YLuNb2O8 (C2), 1 + 1 superlattice | PBEsol | volume 12 Å^3/atom
ZrSnS4 (C2/m) | r²SCAN+D3(BJ) | volume 23 Å^3/atom
Bi2SrHg4 (R-3m, #166) | PET-OMAD-S (machine-learned potential) | volume 29 Å^3/atom
Al4N2PAs (Amm2, #38) | PET-OMat-S (machine-learned potential) | volume 16 Å^3/atom
FeCo4 (I4/m) | PBEsol | volume 11 Å^3/atom
rocksalt InSe (Fm-3m, #225) | SG4 | volume 24 Å^3/atom
TiTaSi (P4/mbm, #127), 1 + 1 superlattice | PET-MAD-S 1.6 (machine-learned potential) | volume 16 Å^3/atom
CV2 (P-3m1) | PBEsol | volume 11 Å^3/atom; vs observed: CV2 (Pbcn): volume = 10.99 Å³/atom (diffraction)
CuNaClI (P3m1, #156) | PBEsol | volume 28 Å^3/atom
CrVN (P-31m, #162), 2 + 2 superlattice | PBEsol | volume 10 Å^3/atom
FeKO3 (Pm-3m, #221) | PBEsol | volume 11 Å^3/atom
Ge2BiAsSe2 (P2_1/m, #11), 2 + 2 superlattice | rev-vdW-DF2 | volume 27 Å^3/atom
ZnFe4Ta (F-43m, #216) | MACE-MPA-0 (machine-learned potential) | volume 13 Å^3/atom
AuPdTi (Cmmm, #65), 1 + 1 superlattice | optPBE-vdW | volume 16 Å^3/atom
TiZrCl4Br4 (P2, #3), 1 + 1 superlattice | HSE06+D3 | volume 31 Å^3/atom
Hf6FeSe2 (P-62m) | HSE06 | volume 19 Å^3/atom